r2SCAN+U gives rhombohedral La2NiMnO6 in R-3 a lowest hole effective mass in any crystal direction of 0.92 m_0, an effective hole mass m_h* along the direction of largest mass of 0.95 m_0, a hole density-of-states effective mass of 2.46 m_0, a VB1–VB2 splitting at the VBM of 0.09 eV, a closest approach in energy of the top valence band to the next lower band around the VBM of 0.02 eV and an energy separation between the VBM and the opposite-spin valence band edge of 0.61 eV.
r2SCAN+U gives K5V10O4F17 in Cmmm a net magnetization of 0.0 Bohr magnetons per atom.
r²SCAN gives RbCaScF6 in Ima2 a computed E_g of 7.2 eV.
PBE gives SrBeSi in P6_3/mmc a calculated density of 3.20 g/cc, a formation energy with respect to competing phases of 47 meV atom⁻¹, a cohesive energy of the solid of 3.57 eV per atom and a DOS at the Fermi level of 0.30 per eV per atom.
r²SCAN predicts that Cs2CrSnCl6 in I4/mmm has a formation enthalpy of -1.7 eV per atom.
r2SCAN+rVV10 gives Sn2(BF4)F3 in Cc a calculated density of 4.37 g/cc, a formation energy with respect to competing phases of 20 meV atom⁻¹ and a cohesive energy of the solid of 4.66 eV per atom.
r2SCAN+D4 predicts that AuBr (gold(I) bromide) in P4_2/ncm has a formation enthalpy of -0.1 eV per atom. Measurements on it find a formation enthalpy of -14 kJ/mol (powder, 298.15 K, evaluated thermochemical table).
r2SCAN+U predicts that Mn2MoO4 in Fd-3m has a calculated density of 5.27 g/cc and a formation energy with respect to competing phases of 111 meV atom⁻¹.